Q: What does r2SCAN give for Ga replacing Mg (Ga_Mg) in ZnMgSe2 (P3m1) (with 25% gallium)?
A: The cell length a is 4.099 Å, the cell length c is 6.780 Å, the average nearest-neighbor distance at the 4-coordinate dopant site is 2.576 Å and the ΔV_atom/V_atom is 0.684 %.

Q: What does PBE give for MgCdS2 (P3m1)?
A: The cell length a is 4.123 Å and the cell length c is 6.672 Å.

Q: What does PBEsol give for chalcopyrite CdGeAs2 (I-42d)?
A: The cell length a is 5.940 Å, the cell length c is 11.33 Å, the density ρ is 5.564 g/cm^3, the average nearest-neighbor distance is 2.494 Å and the mean nearest-neighbour (NN) distance of cadmium for a coordination number of 4 is 2.620 Å.
Measurements on it find a = 5.943, c = 11.217 Å (tetragonal) and a density of 5.6 g/cm³ (chalcopyrite, 298 K, crystalline).

Q: What does PBEsol give for In replacing Ni (In_Ni) in tetragonal MoNiSr2O6 (substitution level 1/4)?
A: The cell length a is 5.543 Å, the cell length c is 7.950 Å, the average nearest-neighbor distance at the 6-coordinate dopant site is 2.097 Å and the ΔV_atom/V_atom is 2.976 %.

Q: What does PBEsol give for MgTa2O6 (P42/mnm)?
A: The cell length a is 4.715 Å, the cell length c is 9.162 Å, the density ρ is 7.861 g/cm^3, the average nearest-neighbor distance is 1.984 Å and the shortest interatomic distance is 1.967 Å.
Measurements on MgTa2O6 (P42/mnm) find a = 4.71, c = 9.2 Å (tetragonal, FeTa2O6 type).

Task: estimate the PBE result for a slab model of the (100) surface of WGeSi (film thickness ~8 Å).
Answer: cell length a 3.287 Å, b 8.083 Å, average nearest-neighbor distance 2.599 Å and vertical height h between the lowest and highest atoms 6.782 Å

Q: What does PBE+D3(BJ) give for Ge replacing P (Ge_P) in SbPO4 (P21/m) (substitution level 1/4)?
A: The cell length a is 4.748 Å, the b is 6.862 Å, the cell length c is 5.057 Å, the average nearest-neighbor distance at the 4-coordinate dopant site is 1.770 Å and the ΔV_atom/V_atom is 0.562 %.

Q: What does PBEsol give for Ba substituting for K in KO3Cl phase II (R3m) (1 in 7)?
A: The cell length a is 5.726 Å, the cell length c is 8.356 Å, the average nearest-neighbor distance at the 9-coordinate dopant site is 2.822 Å and the ΔV_atom/V_atom is -2.399 %.

Q: What does PBE give for Ti replacing Sc (Ti_Sc) in cryolite-type ScNa3Cl6 (substitution level 1/4)?
A: The cell length a is 6.775 Å, the b is 7.191 Å, the cell length c is 12.10 Å, the average nearest-neighbor distance at the 6-coordinate dopant site is 2.449 Å and the ΔV_atom/V_atom is -0.641 %.

Task: estimate the r²SCAN+D3(BJ) result for Sb replacing Sn (Sb_Sn) in tetragonal SnO (with 12.5% antimony).
Answer: cell length a 3.777 Å, cell length c 4.639 Å, average nearest-neighbor distance at the 4-coordinate dopant site 2.108 Å and ΔV_atom/V_atom -3.926 %

Task: estimate the r2SCAN result for HfMoN2 (P-6m2).
Answer: cell length a 3.619 Å and cell length c 4.432 Å

Task: estimate the PBEsol result for Ta2HfC3 (P-3m1).
Answer: cell length a 3.180 Å, cell length c 7.786 Å, density ρ 14.04 g/cm^3, average nearest-neighbor distance 2.239 Å and shortest interatomic distance 2.229 Å

Q: What does PBEsol give for Pt replacing Ni (Pt_Ni) in Cu3Ni2 (R-3m) (with 25% platinum)?
A: The cell length a is 2.553 Å, the cell length c is 30.68 Å, the average nearest-neighbor distance at the 12-coordinate dopant site is 2.618 Å and the ΔV_atom/V_atom is 6.377 %.

Q: What does LDA give for InGa2SbAs2 (P3m1)?
A: The cell length a is 4.179 Å and the cell length c is 10.25 Å.

Task: estimate the PBEsol result for VScSi2 (Pmc21).
Answer: cell length a 3.639 Å, b 5.023 Å, cell length c 6.536 Å, density ρ 4.227 g/cm^3, average nearest-neighbor distance 2.470 Å and shortest interatomic distance 2.371 Å

Task: estimate the r2SCAN result for Ge3SiO8 (C2/m).
Answer: cell length a 8.684 Å, b 5.643 Å and cell length c 4.363 Å

Task: estimate the PBEsol result for C38-type AlMnGe.
Answer: cell length a 3.860 Å, cell length c 5.826 Å, density ρ 5.913 g/cm^3, average nearest-neighbor distance 2.511 Å and shortest interatomic distance 2.504 Å
Experiment gives it a = 3.91, c = 5.943 Å (tetragonal, X-ray diffraction) and a density of 5.65 g/cm³ (tetragonal).

Task: estimate the rev-vdW-DF2 result for Sb replacing Te (Sb_Te) (site 1 of 3) in MoWSTe3 (P-3m1) (substitution level 1/18).
Answer: cell length a 3.434 Å, average nearest-neighbor distance at the 3-coordinate dopant site 2.780 Å and ΔV_atom/V_atom -0.448 %

Q: What does PBE+D3(BJ) give for Hf2ZrSe4Te2 (C2/m)?
A: The cell length a is 14.33 Å, the b is 3.770 Å, the cell length c is 9.011 Å and the cell angle beta (conventional cell) is 106.1 deg.

Q: What does PBEsol give for InGa2AsSb2 (P3m1)?
A: The cell length a is 4.320 Å, the cell length c is 10.56 Å, the density ρ is 5.571 g/cm^3, the average nearest-neighbor distance is 2.583 Å and the shortest interatomic distance is 2.463 Å.

Q: What does r2SCAN give for Cd replacing In (Cd_In) (site 1 of 2) in In3Sc4N7 (C2/m) (substitution level 1/6)?
A: The cell length a is 10.28 Å, the b is 4.567 Å, the cell length c is 7.217 Å, the average nearest-neighbor distance at the 6-coordinate dopant site is 2.385 Å and the ΔV_atom/V_atom is 0.441 %.

Q: What does LDA give for LuYN2 (P4/mmm)?
A: The cell length a is 3.355 Å, the cell length c is 4.744 Å, the density ρ is 9.078 g/cm^3, the average nearest-neighbor distance is 2.372 Å and the shortest interatomic distance is 2.372 Å.

Task: estimate the PBEsol result for In replacing Sn (In_Sn) (site 2 of 2) in Sn2CdZnO6 (R3) (substitution level 1/8).
Answer: cell length a 5.418 Å, cell length c 14.35 Å, average nearest-neighbor distance at the 6-coordinate dopant site 2.173 Å and ΔV_atom/V_atom 0.073 %

Task: estimate the PBE+D3(BJ) result for Fe substituting for Ga (site 2 of 8) in Ga8Te2Se3S3 (P3m1) (1 in 24).
Answer: cell length a 3.764 Å, cell length c 31.84 Å, average nearest-neighbor distance at the 4-coordinate dopant site 2.501 Å and ΔV_atom/V_atom -0.983 %

Task: estimate the r2SCAN result for SnSb2Te4 (C2/m) (remark: doubtful: the cells may differ in a second way, such as a distortion that only some of them made, so their differences needn't come from the stated change).
Answer: cell length a 7.713 Å, b 4.302 Å, cell length c 13.74 Å, density ρ 6.479 g/cm^3, average nearest-neighbor distance 2.961 Å and mean nearest-neighbour (NN) distance of tin for a coordination number of 6 3.081 Å
Experimentally, SnSb2Te4 (trigonal, R-3m) has a density of 6.493 g/cm³ (calculated from lattice parameters).

Task: estimate the PBEsol result for Ge replacing Sn (Ge_Sn) in SnSiO4 (P-421m) (substitution level 1/4).
Answer: cell length a 4.439 Å, cell length c 5.848 Å, average nearest-neighbor distance at the 6-coordinate dopant site 1.921 Å and ΔV_atom/V_atom -3.089 %

Task: estimate the PBEsol result for VMn (Pm-3m).
Answer: cell length a 2.836 Å
In experiments on it, a = 2.904 Å (powder, X-ray Debye-Scherrer).

Task: estimate the PBEsol result for Mg3ZnF8 (Immm).
Answer: cell length a 6.153 Å, b 6.568 Å and cell length c 6.586 Å

Task: estimate the PBE result for NiAs-type CrTe (P63/mmc).
Answer: cell length a 4.128 Å, cell length c 6.293 Å, density ρ 6.422 g/cm^3, average nearest-neighbor distance 2.856 Å and shortest interatomic distance 2.856 Å
In experiments on CrTe (P63/mmc), a = 3.98, c = 6.21 Å (NiAs type (B8)).

Task: estimate the PBEsol result for N replacing O (N_O) (next to 1 Ge) in TiNi4GeO8 (F-43m) (with 12.5% nitrogen) (remark: not the ground state).
Answer: cell length a 8.204 Å, average nearest-neighbor distance at the doped site 1.879 Å and ΔV_atom/V_atom -1.045 %

Task: estimate the PBEsol result for Sc2Sr2CAs2 (P-6m2).
Answer: cell length a 4.011 Å and cell length c 12.47 Å

Q: What does PBE give for hexagonal La2O2S (P-3m1)?
A: The cell length a is 4.069 Å and the cell length c is 6.970 Å.
In the lab, it shows a = 4.051, c = 6.943 Å (A-type rare earth oxide).